According to PBE+U, orthorhombic KMnOF3 (Pbam, no. 55) has a lattice parameter along the a axis of 7.873 angstrom, a b lattice parameter of 11.51 angstrom and a length of lattice vector c of 3.975 angstrom.
According to GGA-PBEsol, calcite-type FeCO3 (no spin) has a lattice parameter along the a axis of 4.470 angstrom, a length of lattice vector c of 13.81 angstrom, a density ρ of 4.829 g/cc and a mean nearest-neighbour (NN) spacing of 1.432 angstrom. Experimentally, FeCO3 (siderite, R-3c) has a = 4.692, c = 15.38 Å (single crystal, X-ray diffraction) and a density of 3.96 g/cm³ (pure FeCO3).
According to GGA-PBEsol, orthorhombic ZrNbP (Pnma, no. 62) has a lattice parameter along the a axis of 6.829 angstrom, a b lattice parameter of 3.540 angstrom, a length of lattice vector c of 8.241 angstrom, a density ρ of 7.171 g/cc, a mean nearest-neighbour (NN) spacing of 2.583 angstrom and a shortest Nb nearest-neighbour distance of 2.527 angstrom. In the lab, it shows a = 6.89, b = 3.573, c = 8.358 Å (Guinier X-ray powder diffraction, on the paper's own axes).
At the r²SCAN level, monoclinic Ge4Si5C5 (Cm, no. 8) shows a lattice parameter along the a axis of 15.37 angstrom, a b lattice parameter of 3.308 angstrom, a length of lattice vector c of 8.082 angstrom, a density ρ of 4.255 g/cc, a mean nearest-neighbour (NN) spacing of 1.916 angstrom and a lattice parameter β (conventional cell) of 111.2 degrees.
According to GGA-PBEsol, orthorhombic Ta2O5 (Pmm2, no. 25) (+1.2% biaxial strain in the (001) plane) has a lattice parameter along the a axis of 3.880 angstrom, a b lattice parameter of 7.398 angstrom, a length of lattice vector c of 6.144 angstrom, a density ρ of 8.321 g/cc, a mean nearest-neighbour (NN) spacing of 1.947 angstrom and a shortest O nearest-neighbour distance of 1.926 angstrom. Experimentally, unstrained Ta2O5 (orthorhombic) has a density of 8.27 g/cm³.
At the GGA-PBE level, tetragonal Co3Cu (I4/mmm, no. 139) shows a lattice parameter along the a axis of 3.553 angstrom, a length of lattice vector c of 7.077 angstrom, a density ρ of 8.934 g/cc and a mean nearest-neighbour (NN) spacing of 2.507 angstrom.
At the GGA-PBE level, rutile PbO2 (-3% uniaxial strain along [001]) shows a lattice parameter along the a axis of 5.154 angstrom, a length of lattice vector c of 3.340 angstrom, a density ρ of 8.952 g/cc, a mean nearest-neighbour (NN) spacing of 2.181 angstrom, a shortest O nearest-neighbour distance of 2.181 angstrom and a distance from oxygen to the furthest atom in its first coordination sphere of 2.242 angstrom. Measurements on unstrained PbO2 (rutile, P42/mnm) find a = 4.946, c = 3.379 Å. Measurements on unstrained PbO2 (tetragonal, P42/mnm) find a density of 9375 kg/m³ (293 K).
At the GGA-PBEsol level, rhombohedral Cu6Hg3As4S12 (R3, no. 146) (-3% uniaxial strain along [0001]) shows a lattice parameter along the a axis of 13.75 angstrom, a length of lattice vector c of 8.971 angstrom, a density ρ of 5.656 g/cc, a mean nearest-neighbour (NN) spacing of 2.289 angstrom, a shortest S nearest-neighbour distance of 2.232 angstrom and a distance from sulfur to the furthest atom in its first coordination sphere of 2.570 angstrom. When unstrained Cu6Hg3As4S12 (aktashite, R3) is measured, a = 13.73, c = 9.329 Å and the density is 5.5 g/cm³ (experimental density).
According to GGA-PBEsol, rhombohedral ScIn2AlO6 (R3, no. 146) (+2.4% biaxial strain in the (0001) plane) has a lattice parameter along the a axis of 5.402 angstrom, a length of lattice vector c of 13.76 angstrom, a density ρ of 5.694 g/cc, a mean nearest-neighbour (NN) spacing of 2.014 angstrom, a shortest In nearest-neighbour distance of 2.123 angstrom and a distance from indium to the furthest atom in its first coordination sphere of 2.297 angstrom.
At the GGA-PBE level, Ge5Si3 (P3m1) (at 1.5 GPa) shows a lattice parameter along the a axis of 3.959 angstrom, a length of lattice vector c of 13.00 angstrom, a density ρ of 4.211 g/cc, a mean nearest-neighbour (NN) spacing of 2.417 angstrom, a shortest Ge nearest-neighbour distance of 2.403 angstrom and a distance from germanium to the furthest atom in its first coordination sphere of 2.475 angstrom.
According to r²SCAN, monoclinic Ge2Sb2S2Te3 (Cm, no. 8) (at 4 GPa) has a lattice parameter along the a axis of 12.69 angstrom, a b lattice parameter of 5.764 angstrom, a length of lattice vector c of 9.042 angstrom, a density ρ of 5.858 g/cc, a mean nearest-neighbour (NN) spacing of 2.626 angstrom and a shortest Sb nearest-neighbour distance of 2.522 angstrom.
At the r²SCAN level, trigonal TiSi2C3 (P3m1, no. 156) shows a lattice parameter along the a axis of 3.155 angstrom, a length of lattice vector c of 15.66 angstrom, a density ρ of 3.447 g/cc and a mean nearest-neighbour (NN) spacing of 1.910 angstrom.
According to GGA-PBEsol, TaVO5 (P2/m) (at 15 GPa) has a lattice parameter along the a axis of 6.126 angstrom, a b lattice parameter of 3.499 angstrom, a length of lattice vector c of 7.299 angstrom, a density ρ of 6.665 g/cc, a mean nearest-neighbour (NN) spacing of 1.799 angstrom and a shortest O nearest-neighbour distance of 1.662 angstrom.
At the GGA-PBE level, AuAgZn6 (R-3m) (at 5 GPa) shows a lattice parameter along the a axis of 4.374 angstrom, a length of lattice vector c of 21.50 angstrom, a density ρ of 9.749 g/cc, a mean nearest-neighbour (NN) spacing of 2.667 angstrom, a shortest Zn nearest-neighbour distance of 2.656 angstrom and a distance from zinc to the furthest atom in its first coordination sphere of 3.121 angstrom.
According to GGA-PBEsol, wurtzite SiGe has a lattice parameter along the a axis of 3.900 angstrom, a length of lattice vector c of 6.442 angstrom, a density ρ of 3.942 g/cc and a mean nearest-neighbour (NN) spacing of 2.393 angstrom.
According to GGA-PBE, PtPd3SiGe3 (Pm) has a lattice parameter along the a axis of 5.790 angstrom, a b lattice parameter of 3.603 angstrom, a length of lattice vector c of 6.247 angstrom, a density ρ of 9.687 g/cc, a mean nearest-neighbour (NN) spacing of 2.499 angstrom and a lattice parameter β (conventional cell) of 90.03 degrees.
According to GGA-PBE, cubic Nd6Co6As17 (I-43m, no. 217) has a lattice parameter along the a axis of 10.56 angstrom.
At the GGA-PBEsol level, orthorhombic GeSi3O8 (Immm, no. 71) (+0.75% biaxial strain in the (001) plane) shows a lattice parameter along the a axis of 5.506 angstrom, a b lattice parameter of 6.040 angstrom, a length of lattice vector c of 6.029 angstrom, a density ρ of 4.719 g/cc, a mean nearest-neighbour (NN) spacing of 1.788 angstrom and a shortest Si nearest-neighbour distance of 1.775 angstrom.
At the rev-vdW-DF2 level, trigonal Sn8C7Ge (P3m1, no. 156) (-0.8% biaxial strain in the (0001) plane) shows a lattice parameter along the a axis of 3.604 angstrom, a length of lattice vector c of 24.74 angstrom, a density ρ of 6.601 g/cc, a mean nearest-neighbour (NN) spacing of 2.226 angstrom, a shortest C nearest-neighbour distance of 2.196 angstrom and a distance from carbon to the furthest atom in its first coordination sphere of 2.218 angstrom.
At the rVV10 level, Mo4Se3Te5 (Pm) shows a lattice parameter along the a axis of 6.262 angstrom, a b lattice parameter of 3.466 angstrom, a length of lattice vector c of 13.72 angstrom, a density ρ of 7.025 g/cc, a mean nearest-neighbour (NN) spacing of 2.698 angstrom and a lattice parameter β (conventional cell) of 91.94 degrees.
At the GGA-PBE level, wurtzite AlN (P63mc) (-0.75% uniaxial strain along [11-20]) shows a lattice parameter along the a axis of 3.128 angstrom, a length of lattice vector c of 5.024 angstrom, a density ρ of 3.214 g/cc, a mean nearest-neighbour (NN) spacing of 1.897 angstrom, a shortest Al nearest-neighbour distance of 1.897 angstrom and a distance from aluminum to the furthest atom in its first coordination sphere of 1.913 angstrom. Experiment gives unstrained AlN (P63mc) a density of 3.255 g/cm³. Experiment gives unstrained AlN (wurtzite, P63mc) a = 3.112 Å.
According to GGA-PBEsol, orthorhombic CsO3Cl (Pnma, no. 62) (remark: doubtful) has a lattice parameter along the a axis of 14.27 angstrom.
According to GGA-PBE, monoclinic Hf2ZrTiO8 (C2/m, no. 12) (-1.5% biaxial strain in the (001) plane) has a lattice parameter along the a axis of 9.456 angstrom, a b lattice parameter of 6.260 angstrom, a length of lattice vector c of 4.913 angstrom, a density ρ of 7.126 g/cc, a mean nearest-neighbour (NN) spacing of 2.019 angstrom and a shortest Hf nearest-neighbour distance of 2.055 angstrom.
At the GGA-PBEsol level, orthorhombic Sc2Hf5ZrN2 (Amm2, no. 38) (-2.25% biaxial strain in the (100) plane) shows a lattice parameter along the a axis of 9.658 angstrom, a b lattice parameter of 3.094 angstrom, a length of lattice vector c of 11.71 angstrom, a density ρ of 10.46 g/cc, a mean nearest-neighbour (NN) spacing of 2.343 angstrom and a shortest Hf nearest-neighbour distance of 2.139 angstrom.
According to PBE+D3(BJ), orthorhombic NiCdO4 (Amm2, no. 38) (at 10 GPa) has a lattice parameter along the a axis of 3.659 angstrom, a b lattice parameter of 2.973 angstrom, a length of lattice vector c of 11.17 angstrom, a density ρ of 6.428 g/cc, a mean nearest-neighbour (NN) spacing of 1.931 angstrom and a shortest O nearest-neighbour distance of 1.880 angstrom.
According to PBE+D3(BJ), monoclinic Mo3ReS5Se3 (Cm, no. 8) has a lattice parameter along the a axis of 25.30 angstrom, a b lattice parameter of 3.173 angstrom, a length of lattice vector c of 5.513 angstrom, a density ρ of 6.695 g/cc, a mean nearest-neighbour (NN) spacing of 2.424 angstrom and a lattice parameter β (conventional cell) of 102.5 degrees.
At the r²SCAN level, triclinic Si6C4SnGe (P1, no. 1) (+1% biaxial strain in the (001) plane) shows a lattice parameter along the a axis of 3.226 angstrom, a b lattice parameter of 5.716 angstrom, a length of lattice vector c of 9.174 angstrom, a density ρ of 4.067 g/cc, a mean nearest-neighbour (NN) spacing of 2.011 angstrom and a shortest Sn nearest-neighbour distance of 2.480 angstrom.
At the LDA level, cubic Li2Y (Fd-3m, no. 227) shows a lattice parameter along the a axis of 8.053 angstrom, a density ρ of 2.614 g/cc and a mean nearest-neighbour (NN) spacing of 3.011 angstrom.
At the LDA level, a sheet of Ge2S2TeSe shows a lattice parameter along the a axis of 3.374 angstrom, a b lattice parameter of 6.240 angstrom, a mean nearest-neighbour (NN) spacing of 2.450 angstrom, a height difference Δz between the highest and lowest atoms of 3.280 angstrom, a shortest Ge nearest-neighbour distance of 2.349 angstrom and a distance from germanium to the furthest atom in its first coordination sphere of 2.719 angstrom.
According to PBE+U, Mn4CrGaO7 (P63/mmc) has a lattice parameter along the a axis of 3.344 angstrom and a length of lattice vector c of 34.06 angstrom.
At the GGA-PBEsol level, LuAu2In (Fm-3m) shows a lattice parameter along the a axis of 6.798 angstrom, a density ρ of 14.46 g/cc and a mean nearest-neighbour (NN) spacing of 2.943 angstrom. Experiment gives it a = 6.822 Å (diffraction).
At the GGA-PBEsol level, rhombohedral GeSi7 (R3, no. 146) (-1.5% biaxial strain in the (0001) plane) shows a lattice parameter along the a axis of 9.270 angstrom, a length of lattice vector c of 5.800 angstrom, a density ρ of 3.108 g/cc, a mean nearest-neighbour (NN) spacing of 2.348 angstrom, a shortest Si nearest-neighbour distance of 2.337 angstrom and a distance from silicon to the furthest atom in its first coordination sphere of 2.402 angstrom.